Crystal & Space group & Case & Functional & Remark & Result & observed \\
\hline
Rb$_2$WI$_6$ & Fm$\bar{3}$m & - & r2SCAN & - & V/N 41 Å³/atom & - \\
TaWTe$_4$ & P$\bar{6}$m2 & - & PBE & doubtful: it includes the strain energy of another functional's geometry & heat of formation -0.2 eV/atom & - \\
BaSnGe$_3$O$_9$ & P$\bar{6}$c2 & - & SCAN & - & electron band mass 0.38 m₀ & - \\
TiMo$_2$SnS$_8$ & C2/m & +0.8% isotropic strain within the (001) plane & GFN1-xTB (tight binding) & - & density of states within about 0.4 eV of the Fermi energy 0.684 states/eV per atom; energy difference ΔE with respect to the unstrained lattice 0.691 meV per atom; average of the two in-plane principal stresses (tension taken as positive) 0.564 GPa & - \\
Al2TeSe & - & sheet & LDA & - & ionization potential 5.4 eV & - \\
orthorhombic sodium tantalate & Pnma & [001] axis strained uniaxially by -1% & PET-OMat-S (machine-learned potential) & - & energy difference ΔE with respect to the unstrained lattice 0.733 meV per atom; applied uniaxial stress (σ > 0 for tension) -1.976 GPa & - \\
rock-salt lithium chloride & - & +2% isotropic strain within the (001) plane & r²SCAN+D3(BJ) & - & energy difference ΔE with respect to the unstrained lattice 2.573 meV per atom; average of the two in-plane principal stresses (tension taken as positive) 1.327 GPa & - \\
Ga3 S1 Se1 Te1 & - & 2D form & LDA & - & ionization potential 5.7 eV & - \\
ordered Sn$_{0.5}$Si$_{0.5}$O$_2$ & F$\bar{4}$3m & - & PET-MAD-S 1.6 (machine-learned potential) & - & VRH shear modulus G 23.86 GPa; VRH Young's modulus 67.19 GPa; C11 137.4 GPa; C12 114.2 GPa; C44 38.50 GPa & - \\
α-GeTe & R3m & - & GW (G0W0 from PBE) & - & calculated minimum direct band gap 0.540 eV & - \\
Sn$_6$S & P$\bar{3}$1c & - & PBE+D2 & doubtful & density of states within about 0.4 eV of the Fermi energy 0.498 states/eV per atom & - \\
Pb2SSe & C2/m & - & LDA & - & bulk modulus B 62 GPa & - \\
GaAlO$_3$ & R3c & -1.5% isotropic strain within the (0001) plane & PBEsol & - & energy difference ΔE with respect to the unstrained lattice 7.126 meV per atom; average of the two in-plane principal stresses (tension taken as positive) -8.149 GPa & - \\
Pd$_2$NCl & P4$_2$ & - & PBE & - & V/N 20 Å³/atom & - \\
Ba2ScTaO6 & P4/mmm & - & LDA & - & heat of formation -3.5 eV/atom & - \\
HfSn$_3$S$_8$ & R$\bar{3}$m & - & BLYP & - & V/N 27 Å³/atom & - \\
Ag2HCl & R-3m & - & r2SCAN & - & electron band mass 0.16 m₀ & - \\
SnC$_3$O$_8$ & C2/m & - & PBE & - & volumetric mass density 3.427 g/cm3; nearest-neighbor distance averaged over all atoms 1.564 Å; length of lattice vector a 10.53 Å; b lattice parameter 4.878 Å; length of lattice vector c 5.374 Å; conventional unit cell angle β 96.77 deg & - \\
InAu$_3$O$_2$ & Pmma & +2.25% [001] uniaxial strain, lateral dimensions fixed & PBEsol & - & density of states within about 0.4 eV of the Fermi energy 0.201 states/eV per atom; energy difference ΔE with respect to the unstrained lattice 1.458 meV per atom; applied uniaxial stress (σ > 0 for tension) 1.380 GPa & - \\
LaYV$_2$O$_6$ & P4/mmm & - & r2SCAN & not the ground state; doubtful & net magnetic moment μ 0.4 μB per atom & - \\
TiSnSe$_4$ & P2/m & - & PBE+D3(BJ) & - & V/N 23 Å³/atom & - \\
L10 NiFe & P4/mmm & - & PBEsol & - & net magnetic moment μ 1.6 μB per atom & Fe0.5Ni0.5 (alloy, Fm-3m): saturation moment per atom 1.65 μB (magnetisation) \\
Bi$_2$SeTe$_2$ & R$\bar{3}$m & - & PBE+D3(BJ) & - & V/N 32 Å³/atom & - \\
ordered CdSe$_{0.5}$Te$_{0.5}$ & R$\bar{3}$m & - & PET-MAD-S 1.6 (machine-learned potential) & - & V/N 26 Å³/atom & - \\